Calculated properties

With r²SCAN, we obtain for brownmillerite Sr$_{2}$In$_{2}$O$_{5}$ a D$_{calc}$ of 5.73 g/cm³, an energy relative to competing phases of 46 meV atom⁻¹ and an atomization energy per atom of 4.87 eV atom⁻¹.

Calculations on orthorhombic barium manganese telluride (Ba$_{2}$MnTe$_{3}$) in Pnma, #62 with r2SCAN+rVV10 yield a calculated bandgap of 1.55 eV.

Calculations on ZrGe in Pnma with derived from r2SCAN and from the RPA on formation and cohesion (on r2SCAN's orbitals) yield a volumetric heat of formation (RPA, exothermic positive) of 7.35 kJ/cm³.

With r²SCAN, we obtain for orthorhombic yttrium ruthenium oxide (Y$_{3}$RuO$_{7}$) in Amm2, #38 a D$_{calc}$ of 5.68 g/cm³, an energy relative to competing phases of -6 meV atom⁻¹ and an atomization energy per atom of 6.55 eV atom⁻¹.

Calculations on orthorhombic ThBN in Cmcm, #63 with r²SCAN yield a net spin moment of 0.00 μB per atom.

With r²SCAN, we obtain for pyrochlore Nd$_{2}$Pt$_{2}$O$_{7}$ an enthalpy of formation of -2.12 eV atom⁻¹.

With spin-polarised G0W0 from r2SCAN, we obtain for spinel nickel germanate (start: r²SCAN) an energy of the lowest unoccupied d state above the CBM (G0W0 from r2SCAN) of 0.86 eV.

With r2SCAN+U, we obtain for monoclinic potassium trimolybdate in C2/c, #15 a modulus of rigidity (G) of 10 GPa and a modulus of elasticity in tension of 27 GPa.

With HSE, we obtain for triclinic KFe$_{2}$Al$_{3}$Si$_{2}$O$_{10}$(OH)$_{2}$ in P1, #1 a calculated minimum direct energy gap of 3.79 eV.

With r2SCAN+rVV10, we obtain for chalcopyrite magnesium silicon arsenide a calculated bandgap of 1.45 eV. Measurements on it find a band gap of 1.83 eV.

With the RPA on formation and cohesion (on r2SCAN's orbitals), we obtain for trigonal hafnium zirconium carbide (HfZr$_{2}$C$_{3}$) in P-3m1, #164 (remark: from hcp Zr) a formation energy from exact exchange plus RPA correlation (EXX+RPA) of -1.03 eV atom⁻¹.

With r2SCAN+rVV10, we obtain for stannite-type CuZn$_{2}$GaS$_{4}$ a V/N of 18.9 Å3/atom. In the lab, it shows a volume of 19.03 Å³/atom (299 K, diffraction).

With r2SCAN+DMFT at 600 K, we obtain for orthorhombic cobalt chromate in Cmcm, #63 (double counting: following, bands: r2scan, kelvin: 600) a percentage of magnetic-ion-derived states at the poorer edge of the DMFT gap E$_{g}$, reported as 0 if E$_{g}$ is zero or set by a wide band of 8 %.

With r²SCAN, we obtain for pyrochlore lutetium titanate a net spin moment of 0.00 μB per atom.

Calculations on trigonal aluminum iridium oxide (AlIr$_{2}$O$_{6}$) in P321, #150 with r²SCAN yield a bulk modulus B of 262 GPa.

With r²SCAN, we obtain for thortveitite-type scandium pyrogermanate (20-1) in C2/m, #12 an E$_{surf}$ of 1.10 J/m^2.

With r²SCAN, we obtain for tetragonal magnesium beryllium selenide (MgBeSe$_{2}$) in I-42d, #122 a V/N of 21.3 Å3/atom.

Calculations on the (11-1) face of monoclinic Y$_{2}$O$_{2}$(O$_{2}$) in C2/m, #12 with r²SCAN yield an E$_{surf}$ of 0.99 J/m^2.

With r2SCAN+rVV10, we obtain for orthorhombic AgInTeSe in I2$_{1}$2$_{1}$2$_{1}$, #24 a D$_{calc}$ of 5.85 g/cm³, an energy relative to competing phases of 11 meV atom⁻¹ and an atomization energy per atom of 3.14 eV atom⁻¹.

With r²SCAN, we obtain for the (112) surface of Fe7Ga in I4/mmm an E$_{surf}$ of 2.32 J/m^2.

With revTPSS, we obtain for D023 HfAl3 in I4/mmm an enthalpy of formation of -0.42 eV atom⁻¹. Measurements on it find a formation enthalpy of -148 kJ/mol, or -0.3835 eV/atom (powder, 300 K, high-temperature direct drop calorimetry).

With TASK, we obtain for tetragonal Ga$_{2}$SiS in I-42d, #122 a calculated bandgap of 2.23 eV.

With r²SCAN, we obtain for A15 Nb$_{3}$Pt (110) an electron work function of 3.99 eV.

With r2SCAN+rVV10, we obtain for PdCdSeO₆ in P3̄1c a D$_{calc}$ of 6.35 g/cm³, an energy relative to competing phases of 21 meV atom⁻¹ and an atomization energy per atom of 3.68 eV atom⁻¹.

Calculations on Y2MnFeO6 in P21/c (transition: Curie) with HSE06 fit to orders yield a Curie-Weiss temperature from HSE06 energy mapping of -337 K.

With r²SCAN, we obtain for tetragonal CrAl$_{3}$ intermetallic in I4/mmm, #139 a D$_{calc}$ of 3.75 g/cm³, an energy relative to competing phases of -68 meV atom⁻¹, an atomization energy per atom of 3.77 eV atom⁻¹ and a density of states at the Fermi level of 0.27 per eV per atom.

Calculations on triclinic AlSbO$_{4}$·H$_{2}$O in P-1, #2 with HSE yield a calculated minimum direct energy gap of 4.08 eV.

Calculations on monoclinic Hg$_{2}$Ge$_{2}$As$_{3}$P (40-1) in C2, #5 with r²SCAN yield an E$_{surf}$ of 0.51 J/m^2.

Calculations on the (001) surface of Sc2Mg2Co in I4/mmm with r²SCAN yield an E$_{surf}$ of 0.83 J/m^2.

With r2SCAN+rVV10, we obtain for VTe4 in P4/mcc an enthalpy of formation of -0.24 eV atom⁻¹.

Calculations on perovskite potassium magnesium fluoride in Pm-3m, #221 (wavelength: 165) with HSE06 with independent particles, at 165 nm yield a HSE06 refractive index at 165 nm (for photon energies below the direct gap) of 1.48 and a birefringence Δn at 165 nm from the HSE06 band structure (for a photon energy below the direct gap) of 0.000.

Calculations on the (102) face of tetragonal potassium copper sulfide (KCu$_{4}$S$_{3}$) in P4/mmm, #123 with r²SCAN yield an E$_{surf}$ of 0.28 J/m^2.